Calculated properties

According to LAK, Ba2MnCoO6 [No. 164] (remark: doubtful: it includes the strain energy of another functional's geometry) has a formation enthalpy of -2.34 eV/atom.
At the DFT-LDA level, IrCuAl2 [P4/mmm] shows a density of states within about 0.2 eV of the Fermi energy of 0.266 states/eV per atom and a Fermi-surface average of v_F of 7.269 10⁵ m/s.
At the GGA-PBE level, tetragonal YBa2Cu3O6 shows a volume of 15.2 Å3/atom. As measured, it has a volume of 14.75 Å³/atom (diffraction).
At the PBE+D3(BJ) level, bismuth incorporated on the selenium sublattice (site 1 of 7) in ordered W0.25Mo0.75S0.25Se1.75 [No. 156] (substitution level 1/21) shows a ΔE_sub of 2.09 eV.
According to PET-OMat-S (machine-learned potential), GaAlSb2 [R3m] has a formation enthalpy of -0.14 eV/atom.
At the r2SCAN meta-GGA level, an ultrathin sheet of rhombohedral graphite (C) [No. 166] (layer number N = 1) (remark: doubtful) shows a vacuum work function of 4.30 eV. In experiments on C (graphene, P63/mmc), the work function is 4.6 eV (monolayer).
At the EAM (force field) level, AuPb4 [No. 68] shows a volume of 29.8 Å3/atom.
According to r2SCAN meta-GGA, a (100) film of NbSiAs (about 10 Å thick, with Sn for the outermost As) has a vacuum work function of 4.45 eV.
According to GGA-PBE, zirconium incorporated on the tantalum sublattice in TaP [No. 187] (-1.2% biaxial strain in the (0001) plane, 1/18 doping) has a ΔE_sub of -0.19 eV.
According to GGA-PBE, lithium incorporated on the germanium sublattice (site 1 of 3) in ordered Sn0.25Ge0.75C [No. 6] (substitution level 1/12) has a lattice constant a of 5.747 Å, a lattice parameter b of 3.344 Å, a c-axis lattice parameter of 6.071 Å, an average nearest-neighbor distance at the 3-coordinate dopant site of 2.180 Å and a volumetric strain based on volume per atom of 0.729 %.
At the PBE+D3(BJ) level, ZrMo2O8 [P-3m1] shows a volume of 16.0 Å3/atom. Experiment gives ZrMo2O8 (C2/c) a volume of 13.00 Å³/atom (diffraction).
According to GGA-PBEsol, a (110) slab of roquesite (CuInS2) (slab thickness = 7.9 Å) has an electron affinity of 4.35 eV. In experiments on CuInS2 (chalcopyrite, I-42d), the electron affinity is 4.04 eV.
At the GGA-PBEsol level, a (010) slab of Pt2Mo-type VNi2 (slab thickness = 8.8 Å) shows a vacuum work function of 4.63 eV.
According to GGA-PBE, neutral interstitial nitrogen in Pt3Fe [No. 123] (32-atom supercell) has a density of states within about 0.4 eV of the Fermi energy of 0.936 states/eV per atom, a net spin magnetic moment per cell of 0.000 μB and a maximum local spin moment of 3.326 μB.
At the MACE-MPA-0+D3(BJ) (machine-learned potential) level, GeZrO4 [No. 65] shows a formation enthalpy of -2.63 eV/atom.
At the GGA-PBEsol level, Al3InPAs3 [Amm2] shows a Hill-averaged shear modulus G_H of 37.02 GPa, an E_VRH of 94.59 GPa, a ΔH_mix relative to In4PAs3 (Amm2) and Al4PAs3 (Amm2) of 7.652 meV per atom, a ν (Hill average) of 0.278, a theoretical Vickers hardness (H_v, empirical model) of 5.590 GPa and a longitudinal acoustic velocity (polycrystalline average) of 5.489 km s⁻¹.
At the rVV10 level, an ultrathin sheet of ordered HfS1.5Se0.5 [No. 8] (layer number N = 1) shows a theoretical bandgap of 0.95 eV.
According to AM05, a neutral Cs vacancy in Cs2ScAgCl6 [Fm-3m] (30-atom cell) has a theoretical widest DOS gap near the Fermi level E_F of 3.258 eV and a theoretical HOMO-LUMO energy gap ΔE_HL of 0.000 eV.
According to EAM (force field), a neutral vacancy in Ag (27-atom cell, μ_i = μ_i(pure element)) has a defect formation enthalpy ΔH_f of 1.13 eV. Experiment gives Ag (Fm-3m) a vacancy formation energy of 1.1 eV (monovacancy).
At the PW91 level, PtAg3Cu4 [Cm] shows a theoretical bandgap of 0.00 eV.
At the GGA-PBE level, cobalt incorporated on the nickel sublattice in MoNiSi [No. 216] (25% Co-doped) shows a density of states within about 0.4 eV of the Fermi energy of 1.062 states/eV per atom, a spin polarization near E_F of 27.17 %, a net spin magnetic moment per cell of 5.38 μB and a maximum local spin moment of 0.882 μB.
At the MACE-MPA-0+D3(BJ) (machine-learned potential) level, a (100) slab of ordered NaCl0.6Br0.4 [No. 12] (slab thickness = 9.1 Å) shows a γ_surf of 0.39 J/m².
At the GGA-PBEsol level, a neutral vacant palladium site in Co2Pd [No. 71] (27-atom supercell) shows a density of states within about 0.4 eV of the Fermi energy of 1.137 states/eV per atom, a spin polarization near E_F of -69.94 %, a net spin magnetic moment per cell of 34.52 μB and a maximum local spin moment of 1.852 μB.
According to GGA-PBE, a neutral Sc vacancy in ScAlN2 [R-3m] (28-atom cell) (remark: doubtful: the moment doesn't fit the electron count, so bands are partly filled on this k-mesh) has a net spin magnetic moment per cell of 0.834 μB and a maximum local spin moment of 0.079 μB.
At the DFT-LDA level, a (100) slab of ordered CdS0.5Se0.5 [No. 129] (slab thickness = 10.0 Å) shows a vacuum work function of 4.92 eV.
According to GGA-PBEsol, a (11-20) slab of ordered In0.25Ga0.25Al0.5N [No. 156] (slab thickness = 8.1 Å) has a theoretical smallest valence-to-conduction band gap at the same k-point of 1.299 eV.
According to AM05, the (111) surface of PdAl2 [Fm-3m] (6.9 Å film) (remark: doubtful: it includes the strain energy of another functional's geometry) has a γ_surf of 1.32 J/m².
According to GGA-PBE, silicon incorporated on the aluminum sublattice (next to 6 Al, 2 Cu and 4 Ni) in NiCuAl2 [No. 10] (substitution level 1/16) has a density of states within about 0.4 eV of the Fermi energy of 0.375 states/eV per atom.
According to MACE-MPA-0 (machine-learned potential), a neutral vacant zirconium site (site 2 of 2) in ordered Hf0.25Zr0.75O2 [No. 111] (24-atom cell, μ_i = μ_i(pure element)) has a defect formation enthalpy ΔH_f of 15.35 eV.
At the GGA-PBE level, the (10-10) surface of CdMnTe2 [P-3m1] (7.3 Å film) (remark: not the ground state) shows a magnetization M of 1.20 Bohr magnetons per atom.
According to rev-vdW-DF2, an ultrathin sheet of SnF4 [No. 139] (2 monolayers) has a theoretical smallest valence-to-conduction band gap at the same k-point of 3.633 eV.
At the r2SCAN meta-GGA level, silicon incorporated on the antimony sublattice (next to 1 B) in ordered In1.5Al0.5BSb3 [No. 3] (substitution level 1/12) shows a lattice constant a of 5.907 Å, a lattice parameter b of 6.213 Å, a c-axis lattice parameter of 9.367 Å, an average distance from the dopant site to its nearest neighbor of 2.092 Å and a volumetric strain based on volume per atom of -2.538 %.